Simulation summary

Within PBE, CdMg5O6 [C2/m] is found to have a volume per atom of 10.3 Å³/atom.

Within PBEsol, YIn2ScN4 [P3m1] (-1.5% biaxial strain in the (11-20) plane) is found to have a strain energy per atom of 2.996 meV atom⁻¹ and an average in-plane stress (tensile positive) of -1.859 GPa.

ordered AlSe0.5S0.5 [P-6m2] was studied in vdW-DF, where its volume per atom equals 25.6 Å³/atom.

Within HSE06@PBE, ordered Sn0.125Si0.875 [Pm] is found to have a calculated smallest valence-to-conduction band gap at the same k-point of 0.789 eV.

Within r2SCAN, TiNbWN3 [Pm] is found to have a ρ of 9.929 g/cm3, an average nearest-neighbor distance of 2.159 Å, an a-axis lattice constant of 5.753 Å, a lattice parameter b of 2.892 Å, a c-axis length of 7.542 Å and an interaxial angle β in the conventional cell of 102.3 degrees.

Ge7Si [R3] was studied in SevenNet-l3i5 (machine-learned potential), where its volume per atom equals 21.4 Å³/atom.

HgO [P3221] (-1.5% biaxial strain in the (0001) plane) was studied in LDA, where its calculated electronic band gap equals 1.09 eV. As measured, unstrained HgO (Pnma) has a band gap of 2.2 eV (at an unstated temperature).

Within r2SCAN, Ru3Cr3P2 [Pm] (on the lattice of Mo3Ru3P2) (remark: doubtful) is found to have a density of electronic states g(E) within roughly 0.2 eV on either side of the Fermi level of 0.773 states/eV per atom, a spin polarization near E_F of 10.03 % and a largest local spin magnetic moment μ_spin of 3.222 μ_B.

Within PBEsol, AgCuMn2Sb2 [P-4m2] (+1.5% biaxial strain in the (001) plane) is found to have a volume per atom of 17.9 Å³/atom.

alpha-quartz SiO2 [P3221] (+1% biaxial strain in the (0001) plane) was studied in Tersoff (force field), where its strain energy per atom equals 0.894 meV atom⁻¹ and its average in-plane stress (tensile positive) equals 1.053 GPa.

Zn2CdMg3O6 [Cm] (-1.2% biaxial strain in the (001) plane) was studied in MACE-MPA-0 (machine-learned potential), where its strain energy per atom equals 2.071 meV atom⁻¹ and its average in-plane stress (tensile positive) equals -2.179 GPa.

TiLaNO2 [Pmma] (at 5 GPa) was studied in MACE-MPA-0 (machine-learned potential), where its volume per atom equals 12.2 Å³/atom.

Within PBEsol, Al2Mg [P-3m1] (on the lattice of CdAl2) is found to have an average v_F of 11.65 10⁵ m/s.

MoWS3Se [P3m1] was studied in PBE+D3(BJ), where its calculated smallest valence-to-conduction band gap at the same k-point equals 1.631 eV.

BiTl2Rb [Fm-3m] (+1.6% biaxial strain in the (001) plane, other dimensions held) was studied in PBE, where its density of electronic states g(E) within roughly 0.2 eV on either side of the Fermi level equals 0.169 states/eV per atom, its average v_F equals 5.331 10⁵ m/s, its strain energy per atom equals 2.214 meV atom⁻¹ and its average in-plane stress (tensile positive) equals 0.693 GPa.

GaAl2P3 [I-4m2] was studied in PBEsol, where its volume per atom equals 20.6 Å³/atom.